Computed values

FeNiSi in Pnma by r²SCAN+rVV10 -> calculated density 7.00 g/cm^3, formation energy with respect to competing phases 39 meV atom⁻¹, cohesive energy E<sub>c</sub> 5.25 eV per atom, DOS(E<sub>F</sub>) 0.33 per eV per atom
Ca<sub>3</sub>AlAs<sub>3</sub> in Pnma by r²SCANh -> E<sub>f</sub> -1.29 eV per atom
chalcopyrite MgSiP<sub>2</sub> by r2SCAN -> calculated E<sub>gap</sub> 1.61 eV [lab value: band gap = 2.2 eV]
CdAl2GeN4 in Pmn21 by G0W0 with spin-orbit coupling -> calculated E<sub>gap</sub> 3.69 eV
BiCu<sub>16</sub>B<sub>15</sub>Se<sub>32</sub> (102) in I-4 by r2SCAN -> surface energy γ 0.25 J/m2
tetragonal Sr<sub>2</sub>MgWO<sub>6</sub> (101) by r2SCAN -> surface energy γ 1.37 J/m2
antiperovskite Ni<sub>3</sub>InN (100) by r2SCAN (remark: on the NiIn side of (100), next to Ni) -> energy barrier for H<sub>2</sub> dissociation from the molecularly adsorbed state (r²SCAN) 0.58 eV, dissociative adsorption barrier of gas-phase H<sub>2</sub> (r2SCAN) 0.25 eV, DFT-r2SCAN energy of side-by-side H<sub>2</sub> dissociation products -0.82 eV, r²SCAN transition state energy for dissociative chemisorption of H<sub>2</sub> 0.25 eV
BaZnAsF (101) in P4/nmm by r2SCAN -> surface energy γ 0.58 J/m2